GaSb was studied in r2SCAN+rVV10, where its κ_lat along the a axis at 300 K from the phonon Boltzmann equation in r2SCAN equals 37.93 W/m·K, its r2SCAN lattice thermal conductivity κL in the b direction at 300 K from the phonon Boltzmann equation equals 37.93 W/m·K, its lattice thermal conductivity along the c axis at 300 K (BTE, r2SCAN) equals 37.93 W/m·K, its phonon mean-free-path at a normalised accumulated thermal conductivity of 0.5 at 300 K (Peierls–Boltzmann equation, r²SCAN) equals 482.8 nm, its average lattice thermal conductivity κL at 300 K without isotope scattering (Boltzmann transport equation, r2SCAN) equals 38.90 W/m·K and its four-phonon contribution to the total scattering rate of heat-carrying phonons at 300 K (BTE, r2SCAN) equals 22.0 %. Experiment gives GaSb (F-43m) a thermal conductivity of 36 W/(m K) (300 K, handbook value) and a thermal conductivity of 0.33 W/(cm K), or 33 W/(m K) (zincblende).
Within r2SCAN+rVV10, tetragonal MgCd4S5 in I-4, no. 82 is found to have a κ_lat along the a axis at 300 K from the phonon Boltzmann equation in r2SCAN of 7.32 W/m·K, a r2SCAN lattice thermal conductivity κL in the b direction at 300 K from the phonon Boltzmann equation of 7.32 W/m·K, a lattice thermal conductivity along the c axis at 300 K (BTE, r2SCAN) of 5.81 W/m·K, a phonon mean-free-path at a normalised accumulated thermal conductivity of 0.5 at 300 K (Peierls–Boltzmann equation, r²SCAN) of 188.5 nm, an average lattice thermal conductivity κL at 300 K without isotope scattering (Boltzmann transport equation, r2SCAN) of 6.95 W/m·K and a 4ph share of heat-carrying phonon scattering at T = 300 K in vdW-corrected r2SCAN of 22 %.
Within r2SCAN+rVV10, rhombohedral LaCo4Sn3Sb9 in R3, no. 146 is found to have a κ_lat along the a axis at 300 K from the phonon Boltzmann equation in r2SCAN of 4.14 W/m·K, a r2SCAN lattice thermal conductivity κL in the b direction at 300 K from the phonon Boltzmann equation of 4.14 W/m·K, a lattice thermal conductivity along the c axis at 300 K (BTE, r2SCAN) of 4.47 W/m·K, a phonon mean-free-path at a normalised accumulated thermal conductivity of 0.5 at 300 K (Peierls–Boltzmann equation, r²SCAN) of 68.5 nm, an average lattice thermal conductivity κL at 300 K without isotope scattering (Boltzmann transport equation, r2SCAN) of 4.29 W/m·K and a four-phonon contribution to the total scattering rate of heat-carrying phonons at 300 K (BTE, r2SCAN) of 6.1 %.
Within DFT-r2SCAN, orthorhombic CuAl3Sb2Te2 in Pmc21, no. 26 is found to have a κ_lat along the a axis at 300 K from the phonon Boltzmann equation in r2SCAN of 14.17 W/m·K, a r2SCAN lattice thermal conductivity κL in the b direction at 300 K from the phonon Boltzmann equation of 8.27 W/m·K, a lattice thermal conductivity along the c axis at 300 K (BTE, r2SCAN) of 11.29 W/m·K, a phonon mean-free-path at a normalised accumulated thermal conductivity of 0.5 at 300 K (Peierls–Boltzmann equation, r²SCAN) of 157.1 nm, an average lattice thermal conductivity κL at 300 K without isotope scattering (Boltzmann transport equation, r2SCAN) of 11.48 W/m·K and a four-phonon contribution to the total scattering rate of heat-carrying phonons at 300 K (BTE, r2SCAN) of 14.7 %.
ZnGa2GeN4 in I-4 was studied in DFT-r2SCAN, where its κ_lat along the a axis at 300 K from the phonon Boltzmann equation in r2SCAN equals 87.99 W/m·K, its r2SCAN lattice thermal conductivity κL in the b direction at 300 K from the phonon Boltzmann equation equals 87.99 W/m·K, its lattice thermal conductivity along the c axis at 300 K (BTE, r2SCAN) equals 85.72 W/m·K, its phonon mean-free-path at a normalised accumulated thermal conductivity of 0.5 at 300 K (Peierls–Boltzmann equation, r²SCAN) equals 372.0 nm, its average lattice thermal conductivity κL at 300 K without isotope scattering (Boltzmann transport equation, r2SCAN) equals 97.98 W/m·K and its four-phonon contribution to the total scattering rate of heat-carrying phonons at 300 K (BTE, r2SCAN) equals 3.4 %.
orthorhombic MgBe4Se5 in Cmc21, no. 36 was studied in r2SCAN+rVV10, where its κ_lat along the a axis at 300 K from the phonon Boltzmann equation in r2SCAN equals 16.44 W/m·K, its r2SCAN lattice thermal conductivity κL in the b direction at 300 K from the phonon Boltzmann equation equals 22.14 W/m·K, its lattice thermal conductivity along the c axis at 300 K (BTE, r2SCAN) equals 25.39 W/m·K, its phonon mean-free-path at a normalised accumulated thermal conductivity of 0.5 at 300 K (Peierls–Boltzmann equation, r²SCAN) equals 199.9 nm, its average lattice thermal conductivity κL at 300 K without isotope scattering (Boltzmann transport equation, r2SCAN) equals 25.06 W/m·K and its four-phonon contribution to the total scattering rate of heat-carrying phonons at 300 K (BTE, r2SCAN) equals 6.6 %.
AlN in Fm-3m was studied in DFT-r2SCAN, where its κ_lat along the a axis at 300 K from the phonon Boltzmann equation in r2SCAN equals 75.43 W/m·K, its r2SCAN lattice thermal conductivity κL in the b direction at 300 K from the phonon Boltzmann equation equals 75.43 W/m·K, its lattice thermal conductivity along the c axis at 300 K (BTE, r2SCAN) equals 75.43 W/m·K, its phonon mean-free-path at a normalised accumulated thermal conductivity of 0.5 at 300 K (Peierls–Boltzmann equation, r²SCAN) equals 66.4 nm, its average lattice thermal conductivity κL at 300 K without isotope scattering (Boltzmann transport equation, r2SCAN) equals 75.47 W/m·K and its four-phonon contribution to the total scattering rate of heat-carrying phonons at 300 K (BTE, r2SCAN) equals 5.0 %. When AlN (P63mc) is measured, the thermal conductivity is 285 W/(m K) (300 K). When AlN (phase not stated) is measured, the thermal conductivity is 185 W/(m K) (ceramic, sintered with 5% YF3, yttrium aluminate second phase).
tetragonal Cs2Tl2PdSn2Te9 in P4/mbm, no. 127 was studied in r2SCAN+rVV10, where its κ_lat along the a axis at 300 K from the phonon Boltzmann equation in r2SCAN equals 0.27 W/m·K, its r2SCAN lattice thermal conductivity κL in the b direction at 300 K from the phonon Boltzmann equation equals 0.27 W/m·K, its lattice thermal conductivity along the c axis at 300 K (BTE, r2SCAN) equals 0.36 W/m·K, its phonon mean-free-path at a normalised accumulated thermal conductivity of 0.5 at 300 K (Peierls–Boltzmann equation, r²SCAN) equals 8.1 nm, its average lattice thermal conductivity κL at 300 K without isotope scattering (Boltzmann transport equation, r2SCAN) equals 0.30 W/m·K and its four-phonon contribution to the total scattering rate of heat-carrying phonons at 300 K (BTE, r2SCAN) equals 24.3 %.
orthorhombic Mg3BiSb5 in I212121, no. 24 was studied in r2SCAN+rVV10, where its κ_lat along the a axis at 300 K from the phonon Boltzmann equation in r2SCAN equals 1.75 W/m·K, its r2SCAN lattice thermal conductivity κL in the b direction at 300 K from the phonon Boltzmann equation equals 1.26 W/m·K, its lattice thermal conductivity along the c axis at 300 K (BTE, r2SCAN) equals 2.34 W/m·K, its phonon mean-free-path at a normalised accumulated thermal conductivity of 0.5 at 300 K (Peierls–Boltzmann equation, r²SCAN) equals 55.2 nm, its average lattice thermal conductivity κL at 300 K without isotope scattering (Boltzmann transport equation, r2SCAN) equals 1.80 W/m·K and its four-phonon contribution to the total scattering rate of heat-carrying phonons at 300 K (BTE, r2SCAN) equals 10.4 %.
Within DFT-r2SCAN, half-Heusler TiCoSb in F-43m is found to have a κ_lat along the a axis at 300 K from the phonon Boltzmann equation in r2SCAN of 24.97 W/m·K, a r2SCAN lattice thermal conductivity κL in the b direction at 300 K from the phonon Boltzmann equation of 24.97 W/m·K, a lattice thermal conductivity along the c axis at 300 K (BTE, r2SCAN) of 24.97 W/m·K, a phonon mean-free-path at a normalised accumulated thermal conductivity of 0.5 at 300 K (Peierls–Boltzmann equation, r²SCAN) of 88.6 nm, an average lattice thermal conductivity κL at 300 K without isotope scattering (Boltzmann transport equation, r2SCAN) of 25.54 W/m·K and a four-phonon contribution to the total scattering rate of heat-carrying phonons at 300 K (BTE, r2SCAN) of 3.1 %. In the lab, it shows a thermal conductivity of 8.07 W/(m K) (half-Heusler, 300 K, lattice part, electronic part subtracted by Wiedemann-Franz law).
triclinic Ge3SiTe6 in P1, no. 1 was studied in r2SCAN+rVV10, where its κ_lat along the a axis at 300 K from the phonon Boltzmann equation in r2SCAN equals 0.73 W/m·K, its r2SCAN lattice thermal conductivity κL in the b direction at 300 K from the phonon Boltzmann equation equals 0.85 W/m·K, its lattice thermal conductivity along the c axis at 300 K (BTE, r2SCAN) equals 0.51 W/m·K, its phonon mean-free-path at a normalised accumulated thermal conductivity of 0.5 at 300 K (Peierls–Boltzmann equation, r²SCAN) equals 36.6 nm, its average lattice thermal conductivity κL at 300 K without isotope scattering (Boltzmann transport equation, r2SCAN) equals 0.64 W/m·K and its four-phonon contribution to the total scattering rate of heat-carrying phonons at 300 K (BTE, r2SCAN) equals 11.0 %.
tetragonal AgMg2AlS4 in I-42m, no. 121 was studied in DFT-r2SCAN, where its κ_lat along the a axis at 300 K from the phonon Boltzmann equation in r2SCAN equals 3.61 W/m·K, its r2SCAN lattice thermal conductivity κL in the b direction at 300 K from the phonon Boltzmann equation equals 3.61 W/m·K, its lattice thermal conductivity along the c axis at 300 K (BTE, r2SCAN) equals 3.82 W/m·K, its phonon mean-free-path at a normalised accumulated thermal conductivity of 0.5 at 300 K (Peierls–Boltzmann equation, r²SCAN) equals 42.2 nm, its average lattice thermal conductivity κL at 300 K without isotope scattering (Boltzmann transport equation, r2SCAN) equals 3.72 W/m·K and its four-phonon contribution to the total scattering rate of heat-carrying phonons at 300 K (BTE, r2SCAN) equals 23.2 %.
monoclinic IrP2 in P21/c, no. 14 was studied in DFT-r2SCAN, where its κ_lat along the a axis at 300 K from the phonon Boltzmann equation in r2SCAN equals 49.60 W/m·K, its r2SCAN lattice thermal conductivity κL in the b direction at 300 K from the phonon Boltzmann equation equals 54.70 W/m·K, its lattice thermal conductivity along the c axis at 300 K (BTE, r2SCAN) equals 55.68 W/m·K, its phonon mean-free-path at a normalised accumulated thermal conductivity of 0.5 at 300 K (Peierls–Boltzmann equation, r²SCAN) equals 301.1 nm, its average lattice thermal conductivity κL at 300 K without isotope scattering (Boltzmann transport equation, r2SCAN) equals 53.90 W/m·K and its four-phonon contribution to the total scattering rate of heat-carrying phonons at 300 K (BTE, r2SCAN) equals 1.4 %.
Within DFT-r2SCAN, orthorhombic CdZnTeS in Pca21, no. 29 is found to have a κ_lat along the a axis at 300 K from the phonon Boltzmann equation in r2SCAN of 3.02 W/m·K, a r2SCAN lattice thermal conductivity κL in the b direction at 300 K from the phonon Boltzmann equation of 3.80 W/m·K, a lattice thermal conductivity along the c axis at 300 K (BTE, r2SCAN) of 3.55 W/m·K, a phonon mean-free-path at a normalised accumulated thermal conductivity of 0.5 at 300 K (Peierls–Boltzmann equation, r²SCAN) of 90.5 nm, an average lattice thermal conductivity κL at 300 K without isotope scattering (Boltzmann transport equation, r2SCAN) of 3.54 W/m·K and a four-phonon contribution to the total scattering rate of heat-carrying phonons at 300 K (BTE, r2SCAN) of 17.5 %.
triclinic AuSbTe in P-1, no. 2 was studied in r2SCAN+rVV10 (remark: without scattering by electrons; metallic, and in good metals electrons carry most of the heat; the lattice part leaves out scattering by electrons, so may be too high), where its κ_lat along the a axis at 300 K from the phonon Boltzmann equation in r2SCAN equals 3.75 W/m·K, its r2SCAN lattice thermal conductivity κL in the b direction at 300 K from the phonon Boltzmann equation equals 2.02 W/m·K, its lattice thermal conductivity along the c axis at 300 K (BTE, r2SCAN) equals 3.57 W/m·K, its average lattice thermal conductivity κL at 300 K without isotope scattering (Boltzmann transport equation, r2SCAN) equals 3.00 W/m·K and its lattice contribution to the thermal conductivity at 300 K, maximized over direction (Boltzmann equation, r2SCAN functional) equals 4.87 W/m·K.
Within DFT-r2SCAN, monoclinic BeAl2SiO6 in P21/c, no. 14 is found to have a κ_lat along the a axis at 300 K from the phonon Boltzmann equation in r2SCAN of 22.53 W/m·K, a r2SCAN lattice thermal conductivity κL in the b direction at 300 K from the phonon Boltzmann equation of 24.16 W/m·K, a lattice thermal conductivity along the c axis at 300 K (BTE, r2SCAN) of 31.45 W/m·K, a phonon mean-free-path at a normalised accumulated thermal conductivity of 0.5 at 300 K (Peierls–Boltzmann equation, r²SCAN) of 81.4 nm, an average lattice thermal conductivity κL at 300 K without isotope scattering (Boltzmann transport equation, r2SCAN) of 26.50 W/m·K and a four-phonon contribution to the total scattering rate of heat-carrying phonons at 300 K (BTE, r2SCAN) of 2.7 %.
Within DFT-r2SCAN, monoclinic YSc5N6 in C2/m, no. 12 is found to have a κ_lat along the a axis at 300 K from the phonon Boltzmann equation in r2SCAN of 14.40 W/m·K, a r2SCAN lattice thermal conductivity κL in the b direction at 300 K from the phonon Boltzmann equation of 13.89 W/m·K, a lattice thermal conductivity along the c axis at 300 K (BTE, r2SCAN) of 14.84 W/m·K, a phonon mean-free-path at a normalised accumulated thermal conductivity of 0.5 at 300 K (Peierls–Boltzmann equation, r²SCAN) of 65.2 nm, an average lattice thermal conductivity κL at 300 K without isotope scattering (Boltzmann transport equation, r2SCAN) of 14.36 W/m·K and a four-phonon contribution to the total scattering rate of heat-carrying phonons at 300 K (BTE, r2SCAN) of 6.0 %.
monoclinic Cs5SnP3 in C2/m, no. 12 was studied in DFT-r2SCAN, where its κ_lat along the a axis at 300 K from the phonon Boltzmann equation in r2SCAN equals 0.34 W/m·K, its r2SCAN lattice thermal conductivity κL in the b direction at 300 K from the phonon Boltzmann equation equals 0.34 W/m·K, its lattice thermal conductivity along the c axis at 300 K (BTE, r2SCAN) equals 0.31 W/m·K, its phonon mean-free-path at a normalised accumulated thermal conductivity of 0.5 at 300 K (Peierls–Boltzmann equation, r²SCAN) equals 10.6 nm, its average lattice thermal conductivity κL at 300 K without isotope scattering (Boltzmann transport equation, r2SCAN) equals 0.34 W/m·K and its four-phonon contribution to the total scattering rate of heat-carrying phonons at 300 K (BTE, r2SCAN) equals 14.0 %.
Within r2SCAN+rVV10, In3AsSe3 in Cm is found to have a κ_lat along the a axis at 300 K from the phonon Boltzmann equation in r2SCAN of 1.88 W/m·K, a r2SCAN lattice thermal conductivity κL in the b direction at 300 K from the phonon Boltzmann equation of 3.46 W/m·K, a lattice thermal conductivity along the c axis at 300 K (BTE, r2SCAN) of 1.72 W/m·K, a phonon mean-free-path at a normalised accumulated thermal conductivity of 0.5 at 300 K (Peierls–Boltzmann equation, r²SCAN) of 21.5 nm, an average lattice thermal conductivity κL at 300 K without isotope scattering (Boltzmann transport equation, r2SCAN) of 2.35 W/m·K and a four-phonon contribution to the total scattering rate of heat-carrying phonons at 300 K (BTE, r2SCAN) of 34.1 %.
Within DFT-r2SCAN, orthorhombic In2AsP in Pmn21, no. 31 is found to have a κ_lat along the a axis at 300 K from the phonon Boltzmann equation in r2SCAN of 35.45 W/m·K, a r2SCAN lattice thermal conductivity κL in the b direction at 300 K from the phonon Boltzmann equation of 36.26 W/m·K, a lattice thermal conductivity along the c axis at 300 K (BTE, r2SCAN) of 34.19 W/m·K, a phonon mean-free-path at a normalised accumulated thermal conductivity of 0.5 at 300 K (Peierls–Boltzmann equation, r²SCAN) of 878.1 nm, an average lattice thermal conductivity κL at 300 K without isotope scattering (Boltzmann transport equation, r2SCAN) of 35.40 W/m·K and a 4-phonon to total scattering rate ratio τ_4ph⁻¹/τ_tot⁻¹ for heat-carrying modes at 300 K (r2SCAN) of 27 %.
tetragonal Ba2RuO5 in I4mm, no. 107 was studied in DFT-r2SCAN, where its κ_lat along the a axis at 300 K from the phonon Boltzmann equation in r2SCAN equals 1.79 W/m·K, its r2SCAN lattice thermal conductivity κL in the b direction at 300 K from the phonon Boltzmann equation equals 1.79 W/m·K, its lattice thermal conductivity along the c axis at 300 K (BTE, r2SCAN) equals 2.17 W/m·K, its phonon mean-free-path at a normalised accumulated thermal conductivity of 0.5 at 300 K (Peierls–Boltzmann equation, r²SCAN) equals 12.2 nm, its average lattice thermal conductivity κL at 300 K without isotope scattering (Boltzmann transport equation, r2SCAN) equals 1.93 W/m·K and its four-phonon contribution to the total scattering rate of heat-carrying phonons at 300 K (BTE, r2SCAN) equals 9.8 %.
Within r2SCAN+rVV10, orthorhombic Pt2SiS6 in Pnnm, no. 58 (remark: without scattering by electrons; metallic, and in good metals electrons carry most of the heat; the lattice part leaves out scattering by electrons, so may be too high) is found to have a κ_lat along the a axis at 300 K from the phonon Boltzmann equation in r2SCAN of 3.33 W/m·K, a r2SCAN lattice thermal conductivity κL in the b direction at 300 K from the phonon Boltzmann equation of 3.31 W/m·K, a lattice thermal conductivity along the c axis at 300 K (BTE, r2SCAN) of 5.53 W/m·K, an average lattice thermal conductivity κL at 300 K without isotope scattering (Boltzmann transport equation, r2SCAN) of 4.07 W/m·K and a lattice contribution to the thermal conductivity at 300 K, maximized over direction (Boltzmann equation, r2SCAN functional) of 5.53 W/m·K.
Within r2SCAN+D4, orthorhombic SiS in Cmc21, no. 36 is found to have a κ_lat along the a axis at 300 K from the phonon Boltzmann equation in r2SCAN of 16.34 W/m·K, a r2SCAN lattice thermal conductivity κL in the b direction at 300 K from the phonon Boltzmann equation of 0.98 W/m·K, a lattice thermal conductivity along the c axis at 300 K (BTE, r2SCAN) of 13.98 W/m·K, a four-phonon contribution to the total scattering rate of heat-carrying phonons at 300 K (BTE, r2SCAN) of 22.7 %, a phonon mean-free-path at a normalised accumulated thermal conductivity of 0.5 at 300 K (Peierls–Boltzmann equation, r²SCAN) of 18.2 nm and an average lattice thermal conductivity κL at 300 K without isotope scattering (Boltzmann transport equation, r2SCAN) of 10.56 W/m·K.
Within r2SCAN+rVV10, monoclinic TlSbSe2 in P21/m, no. 11 is found to have a κ_lat along the a axis at 300 K from the phonon Boltzmann equation in r2SCAN of 0.48 W/m·K, a r2SCAN lattice thermal conductivity κL in the b direction at 300 K from the phonon Boltzmann equation of 1.05 W/m·K, a lattice thermal conductivity along the c axis at 300 K (BTE, r2SCAN) of 0.36 W/m·K, a phonon mean-free-path at a normalised accumulated thermal conductivity of 0.5 at 300 K (Peierls–Boltzmann equation, r²SCAN) of 6.4 nm, an average lattice thermal conductivity κL at 300 K without isotope scattering (Boltzmann transport equation, r2SCAN) of 0.62 W/m·K and a four-phonon contribution to the total scattering rate of heat-carrying phonons at 300 K (BTE, r2SCAN) of 16.9 %.